Compound & Space group & Case & lab value & Method & Remark & Result \\
\hline
trigonal tricobalt boride & P-3m1 & - & - & PET-OMat-S (machine-learned potential) & without LO-TO splitting & highest zone-center phonon 630 cm-1 \\
YNb & Cm & -3% uniaxial strain along [100] & - & MACE-MPA-0 (machine-learned potential) & doubtful: it relaxed to a cell whose proportions differ from the given one's by over 8% & energy relative to the unstrained cell 4.303 meV/atom; uniaxial stress, positive in tension -1.940 GPa \\
monoclinic HfW₃Ge₂Si₆ & Cm & - & - & PET-MAD-S 1.6 (machine-learned potential) & - & lowest optical phonon at the zone centre (negative if imaginary) 100.3 cm⁻¹ \\
tetragonal LaMnCu₂ & P4/mmm & - & - & PET-OMat-S (machine-learned potential) & not the ground state & elastic constant C44 29.69 GPa; Poisson's ratio (Hill average) 0.347 \\
CaF2-type cobalt disilicide & - & - & volume = 12.87 Å³/atom (diffraction) & SCAN & - & volume 12.4 Å³/atom \\
gallium monoarsenide & - & (001) biaxial strain, ε = -2% & unstrained GaAs (F-43m): volume = 22.59 Å³/atom (diffraction) & MACE-MPA-0 (machine-learned potential) & - & volume 23.2 Å³/atom \\
orthorhombic ordered PdGe₀.₅Si₀.₅ & Pmn2₁ & - & - & MACE-MPA-0 (machine-learned potential) & - & formation energy -0.50 eV/atom \\
rhombohedral AuAgZn₆ & R-3m & - & - & PBEsol+D3(BJ) & - & density of states within about 0.2 eV of the Fermi level 0.219 states/eV per atom \\
Sn7ZnO8 & Cm & +2% uniaxial strain along [100], other dimensions held & - & rev-vdW-DF2 & - & hole mass (harmonic mean over directions) 2.379 m_e; energy relative to the unstrained cell 0.526 meV/atom; uniaxial stress, positive in tension 0.782 GPa \\
monoclinic ordered Si₂.₅Ge₀.₅N₄ & Pm & (100) biaxial strain, ε = -2.4% & - & DFT-PBEsol & - & longest distance from Ge to its first shell of neighbours 1.828 Å; strain normal to the (100) plane 1.824 % \\
trigonal Ag₂CeAs₂ & P-3m1 & - & - & DFT-PBE & - & formation energy -0.60 eV/atom \\
InF & - & sheet & - & DFT-r2SCAN & - & mean distance to the nearest neighbour 2.304 Å; height between the outermost atoms 3.173 Å; lattice constant a 4.558 Å; lattice constant b 5.751 Å; mean distance from the In site to its 5 nearest neighbours 2.693 Å \\
cubic caesium lead bromide & Pm-3m & uniaxial strain ε = +1.6% along [111] & - & GLLB-SC & - & electron effective mass 0.25 m_e \\
orthorhombic calcium carbonate & Pnma & - & formation enthalpy = -1207 kJ/mol (orthorhombic) & r2SCAN+D3(BJ) & doubtful: it includes the strain energy of another functional's geometry & formation energy -2.46 eV/atom \\
tetragonal yttrium sesquioxide & P4₂/mcm & - & Y2O3 (Ia-3): formation enthalpy = -1906.7 kJ/mol & DFT-r2SCAN & - & formation energy -3.58 eV/atom \\
rhombohedral InGaAl₂O₆ & R32 & 100% unlike-species pairs, R32 ordering & - & DFT-PBEsol & doubtful & hole mass (harmonic mean over directions) 2.598 m_e \\
NbMoTiVO8 & Cm & - & - & DFT (LDA) & - & density of states within about 0.4 eV of the Fermi level 0.466 states/eV per atom; spin polarisation near the Fermi level 25.43 % \\
NaIO2Cl2 & Cmcm & - & - & DFT (LDA) & - & calculated smallest direct gap 2.824 eV \\
HfO2 & - & sheet & - & DFT-PBE & - & hole mass (harmonic mean over directions) 1.653 m_e \\
orthorhombic Ta₃Hf₄VSi₈ & Pmm2 & - & - & r2SCAN+D3(BJ) & - & volume 16.2 Å³/atom \\
beta-trisilicon tetranitride & P6₃/m & (11-20) biaxial strain, ε = +1.6% & unstrained Si3N4 (γ, spinel, Fd-3m): band gap = 5.05 eV & HSE06@PBE & - & calculated smallest direct gap 5.806 eV \\
PtP2 & C2/c & - & PtP2 (Pa-3): volume = 15.40 Å³/atom (diffraction) & DFT-PBEsol & - & volume 16.5 Å³/atom \\
rhombohedral ordered Hf₀.₅Zr₀.₅C & R-3m & - & - & PET-MAD-S 1.6 (machine-learned potential) & without LO-TO splitting & highest zone-center phonon 667 cm-1 \\
cubic NbNiSi & F-43m & - & - & DFT (LDA) & - & lowest optical phonon at the zone centre (negative if imaginary) 266.2 cm⁻¹ \\